Computed values

formula & symmetry & case & observed & theory & remark & result \\
\hline
Rb3NbO8 & I-42m & - & - & WC & - & theoretical smallest direct gap 2.922 eV \\
LuYO3 & P3m1 & -0.5% uniaxial strain along [11-20] & - & PBEsol & - & lattice constant a 3.600 Å; lattice constant c 5.747 Å; density 8.064 g/cm³; mean distance to the nearest neighbour 2.225 Å; shortest distance from Lu to its first shell of neighbours 2.140 Å; mean transverse strain 0.229 % \\
CdZnS2 & P63mc & - & - & PBE0@PBE & - & theoretical band gap 3.17 eV \\
CrCoP & Pmn21 & - & - & PBE & - & volume 11.2 Å³ per atom \\
In2Ga4AlSb7 & Imm2 & - & - & PET-OMat-S+D3(BJ) (machine-learned potential) & - & lowest optical phonon at the zone centre (negative if imaginary) 30.43 cm⁻¹ \\
Cd2SSe & Pmn21 & - & - & PBE0 & - & theoretical smallest direct gap 2.422 eV \\
Li2MgMnPd4 & R-3m & - & - & PET-OMat-S (machine-learned potential) & without LO-TO splitting & highest zone-center phonon frequency 374 cm⁻¹ \\
NiAs-type ScTe & P63/mmc & +2% biaxial strain in the (0001) plane & - & SCAN & - & density of states within about 0.2 eV of the Fermi level 0.670 states/eV per atom \\
Pb2ZrTiO6 & Pmm2 & - & - & MACE-MPA-0 (machine-learned potential) & doubtful: it relaxed to a cell whose proportions differ from the given one's by over 8%; without LO-TO splitting & highest zone-center phonon frequency 739 cm⁻¹ \\
Zn2SnSiO6 & R3 & +2% biaxial strain in the (0001) plane & - & HSE06@PBE & - & theoretical band gap 3.54 eV \\
InAgO & C2/c & - & - & PBEsol & - & volume 18.9 Å³ per atom \\
MnFeAs & P4/nmm & +3% uniaxial strain along [110] & unstrained MnFeAs (Cu2Sb type, P4/nmm): a = 3.735, c = 6.035 Å & PBE & - & lattice constant a 3.780 Å; lattice constant c 5.780 Å; density 7.472 g/cm³; mean distance to the nearest neighbour 2.409 Å; shortest distance from Mn to its first shell of neighbours 2.489 Å; longest distance from Mn to its first shell of neighbours 2.748 Å \\
ScCu2InO4 & C2/m & - & - & LDA & - & theoretical smallest direct gap 1.194 eV \\
Fe2TiO5 & Cmc21 & -3% uniaxial strain along [100] & unstrained Fe2TiO5 (C2/c): volume = 10.43 Å³/atom (diffraction) & rigid-ion Morse (force field) & - & volume 11.0 Å³ per atom \\
InAl2N2As & P3m1 & - & - & PET-OMat-S (machine-learned potential) & - & bulk modulus 95 GPa \\
B2 HfOs & - & - & - & PBEsol & - & bulk modulus 246 GPa \\
AgHgBiS3 & Cc & - & - & LDA & - & volume 21.9 Å³ per atom \\
CoNi2Cu3Sn2 & Pm & -3% uniaxial strain along [100] & - & PBE & - & density of states within about 0.2 eV of the Fermi level 0.607 states/eV per atom \\
Fe2PtPd9 & P4/mmm & - & - & PBE & - & volume 14.9 Å³ per atom \\
In2CdF4 & I4/mmm & - & - & PBEsol & - & volume 18.4 Å³ per atom \\
Hf7V & P-6m2 & +2% biaxial strain in the (0001) plane, other dimensions held & - & PBEsol & doubtful & energy relative to the unstrained cell 13.06 meV/atom; mean in-plane stress, positive in tension 4.814 GPa \\
Ta2Mo2TiC5 & I4/mmm & - & - & PBEsol & - & density of states within about 0.2 eV of the Fermi level 0.392 states/eV per atom \\
TlLi3Se2 & Cmme & - & - & HSE03 & - & theoretical smallest direct gap 0.495 eV \\
ZrMo3Fe3Si6 & Cmm2 & - & - & PBEsol & not the ground state & net magnetic moment 0.50 μB per atom \\
La2MnTiO6 & Fm-3m & - & - & PBEsol & - & lowest optical phonon at the zone centre (negative if imaginary) -142.7 cm⁻¹ \\
Sc2InGaAl2N6 & P1 & - & - & PBEsol & - & volume 10.3 Å³ per atom \\
AgAlSeS & I212121 & -2% biaxial strain in the (001) plane & - & PBE & - & volume 23.0 Å³ per atom \\
Sr2TiRuO6 & I4/m & - & - & r2SCAN & - & lattice constant a 5.538 Å; lattice constant c 7.859 Å; density 5.789 g/cm³; mean distance to the nearest neighbour 2.099 Å \\
Ga3AlP3As & P3m1 & - & - & PBEsol & doubtful & mean electronic relative permittivity 10.44; long-wavelength refractive index (mean over directions) 3.231 \\
PbZnI4 & P3m1 & -1.2% biaxial strain in the (0001) plane & - & PBE+D3(BJ) & - & volume 35.4 Å³ per atom \\
Sc2Al & P63/mmc & - & - & PBEsol & - & theoretical band gap 0.00 eV \\
HfMoCN & R3m & - & - & PET-MAD-S 1.6 (machine-learned potential) & - & bulk modulus 267 GPa \\